Simulation summary

Within PBEsol, Cu4Pt3Co (P-1) is found to have a cell volume per atom of 12.9 Å³ per atom.
Within rev-vdW-DF2, ordered PtSe1.5S0.5 (P-3m1) is found to have a cell volume per atom of 20.1 Å³ per atom.
Ti6MoCu (I4/mmm) was studied in r2SCAN, where its cell volume per atom equals 16.1 Å³ per atom.
Within r2SCAN, monoclinic scandium oxyfluoride (P21/c) is found to have a cell volume per atom of 11.5 Å³ per atom. When ScOF (P21/c) is measured, the volume is 11.46 Å³/atom (diffraction).
Li2TeF6 (P312) was studied in r2SCAN, where its cell volume per atom equals 11.7 Å³ per atom.
Within SevenNet-l3i5 (machine-learned potential), cubic perovskite silver niobate is found to have a cell volume per atom of 13.0 Å³ per atom. As measured, AgNbO3 (Pbcm) has a volume of 12.15 Å³/atom (292 K, diffraction).
Within LDA, Sc4AsP2Se (P4/mmm) is found to have a cell volume per atom of 18.4 Å³ per atom.
NiIrHf (P21/m) was studied in PET-OMat-S (machine-learned potential), where its cell volume per atom equals 15.8 Å³ per atom.
Within PET-MAD-S 1.6 (machine-learned potential), ordered InAs0.5Sb0.5 (P-4m2) is found to have a cell volume per atom of 31.6 Å³ per atom.
RuBaPF (P4/nmm) was studied in PBEsol, where its cell volume per atom equals 19.2 Å³ per atom.
Within r2SCAN, BaCaMg2Bi4 (Imma) is found to have a cell volume per atom of 32.5 Å³ per atom.
Within HSE06, K2RbFrBr2Cl2 (P2/m) is found to have a cell volume per atom of 39.4 Å³ per atom.
Within r2SCAN, Ni7PtSn8 (P-3m1) is found to have a cell volume per atom of 17.5 Å³ per atom.
Within HSE06, Sn2Pb4CaSrTe8 (I4/mmm) is found to have a cell volume per atom of 34.2 Å³ per atom.
Within PBEsol, Co2LaBaO5 (P4/mmm) (remark: doubtful) is found to have a cell volume per atom of 12.4 Å³ per atom.
Within SCAN+rVV10, SnSr2S3 (C2/c) is found to have a cell volume per atom of 26.5 Å³ per atom.